Calculated properties

niobium oxide (Nb2O5) in P-1, under 4 GPa pressure / rev-vdW-DF2 / harmonic average of the effective mass of holes over crystal directions: 1.934 m0
scheelite LiLuF4 / PBEsol / strong-absorption onset (α = 10 μm⁻¹): 8.219 eV / reflectance at 589 nm: 5.091 % / optical constant n at 589 nm: 1.583 / extinction coefficient k at 589 nm: 0.000 / optical constant n at 193 nm: 1.756 / extinction coefficient k at 193 nm: 0.000; vs observed: refractive index 1.46 (single crystal, at 1000 nm, in the basal plane)
C8H19AlCl2N2 in P21 / HSE06+D3 / calculated band gap: 5.38 eV
C20H16Br4FeS8Se8 in P-1, +1% [010] uniaxial strain / optB88-vdW / calculated band gap: 0.00 eV
Rb2TiClBr5 in I4mm / PET-OMAD-S (machine-learned potential) (remark: without LO-TO splitting) / maximum zone-center phonon frequency (no LO-TO splitting): 319 cm^-1
tungsten germanide (W5Ge3) in I4/mcm / PBEsol / near-Fermi-level density of states (DOS, window half-width ≈ 0.4 eV): 0.619 states/eV per atom
Y3IrAl3SnGe in P-6, +0.75% [11-20] uniaxial strain / SOGGA / near-Fermi-level density of states (DOS, window half-width ≈ 0.2 eV): 0.267 states/eV per atom
calcium gold fluoride (CaAuF5) in P-1 / HSE06 (remark: doubtful) / average electron effective mass: 3.08 m0
HfTiZr2Co2Si6 in Cm / SevenNet-l3i5 (machine-learned potential) (remark: doubtful: it relaxed to a cell whose proportions differ from the given one's by over 8%; without LO-TO splitting) / maximum zone-center phonon frequency (no LO-TO splitting): 428 cm^-1
Ar in Fm-3m, under 4 GPa pressure / rVV10 / average volume per atom: 25.6 A^3/atom
D019 Fe3Ga in P63/mmc, spins 120° order / r²SCAN / near-Fermi-level density of states (DOS, window half-width ≈ 0.2 eV): 0.734 states/eV per atom / largest local magnetic moment (spin contribution): 2.499 μB; vs observed: Fe3Ga (Fm-3m): ordered moment 2.5 μB (for Fe)
intermetallic RuCo6Ag3 in P3m1 / r²SCAN / length of lattice vector a: 2.657 Å / lattice parameter c: 21.49 Å / ρ: 9.840 g/cc / mean nearest-neighbour (NN) spacing: 2.503 Å
indium gallium arsenide (InGa6As7) in R3m / HSE06 / length of lattice vector a: 4.053 Å / lattice parameter c: 69.64 Å / ρ: 5.318 g/cc / mean nearest-neighbour (NN) spacing: 2.465 Å
ordered Sc0.6Al0.4N in I-4m2 / PET-MAD-S 1.6 (machine-learned potential) (remark: without LO-TO splitting) / maximum zone-center phonon frequency (no LO-TO splitting): 755 cm^-1
magnesium lead zinc selenide (Mg2PbZnSe4) in Pm / TM (remark: doubtful: it includes the strain energy of another functional's geometry) / formation energy: -0.78 eV/atom
PbHgSe2 in I-42d / PET-MAD-S 1.6 (machine-learned potential) / formation energy: -0.33 eV/atom